Within r2SCAN+rVV10, a 2D form of MoSSe [P-3m1] (layer count 2) is found to have an ionization potential (IP) of 5.99 eV.

Substitutional Fe on the Mo site in MoSe2 [P63/mmc] (1-in-8 doping, with -3% equibiaxial strain parallel to (0001)) was studied in vdW-DF-C09, where its computed HOMO-LUMO energy gap ΔEHL equals 0.000 eV.

Within GGA-PBEsol, TeSe3 [Im-3m] (remark: doubtful) is found to have an alloy formation energy referenced to the Pm-3m phases of tellurium and selenium of -18.71 meV/atom.

Within PBE+D4, Ga7HgAs8 [Cm] (close pair) (remark: doubtful) is found to have a pair binding energy (negative = bound) of 0.061 eV.

The (0 1 0) face of BiSb3SeTe5 [Cm] (6.4 Å thick layer) was studied in r2SCAN+D3(BJ), where its computed VBM–CBM gap equals 0.29 eV.

Experiment gives ZrO2 (monoclinic, P21/c) a mean surface energy of 1.9 J/m² (surface enthalpy, derived from experimental data). Within GGA-PBE, the (0 0 1) face of monoclinic ZrO2 (7.8 Å thick layer) (remark: doubtful: it includes the strain energy of another functional's geometry) is found to have a surface energy of 1.14 J/m^2.

Within GGA-PBEsol, Cs2Mg2Br3I3 [P-6m2] is found to have a directionally averaged hole effective mass (harmonic mean) of 0.694 mₑ, a Voigt–Reuss–Hill shear modulus of 3.71 GPa, a VRH Young's modulus of 10.14 GPa, an elastic tensor component C11 of 23.70 GPa, an elastic tensor component C12 of 7.76 GPa and an elastic tensor component C13 of 4.20 GPa.

Within vdW-DF-cx, the (11-20) surface of NiPt [P-6m2] (5.4 Å film) is found to have a N(E) within ~0.2 eV of EF of 1.898 states/eV per atom, an electron spin polarization in an energy window around EF of -61.84 % and a maximum local spin moment of 0.839 μ_B.

Within GGA-PBE, the (10-10) face of wurtzite CdTe (12.1 Å thick layer) is found to have a surface energy of 0.18 J/m^2.

Within GGA-PBEsol, the (1 1 1) face of Ge-I (16.6 Å thick hydrogen-passivated film) is found to have an electron affinity χ of 4.28 eV.

Within GGA-PBEsol, the (1 1 0) face of NaLaS2 [I41/amd] (4.1 Å thick layer) is found to have an ionization potential (IP) of 4.94 eV.

Within revPBE+D3(BJ), the (100) surface of CsSrBr3 [Pnma] (8.4 Å film) is found to have an electron affinity χ of 2.15 eV.

Within SCAN, HfAl3 [Fmmm] is found to have a N(E) within ~0.4 eV of EF of 0.290 states/eV per atom.

Within GGA-PBEsol, the (110) surface of 3C-SiC [F-43m] (10.8 Å film, hydrogen-capped) is found to have an ionization potential (IP) of 5.06 eV.

Experimentally, NiAl (Pm-3m) has a volume of 11.96 Å³/atom (diffraction). B2 NiAl [Pm-3m] was studied in PET-OMat-S (machine-learned potential), where its average volume per atom equals 12.0 Å3/atom.

Within GGA-PBE, a slab model of the (11-20) surface of ordered Mg0.2Zn0.8S (~8 Å thick, indexed on the ordered crystal's axes) is found to have a lattice parameter along the a axis of 6.725 Å, a b-axis lattice constant of 16.04 Å, an average nearest-neighbor distance of 2.306 Å and a thickness between the outermost atoms of 6.318 Å.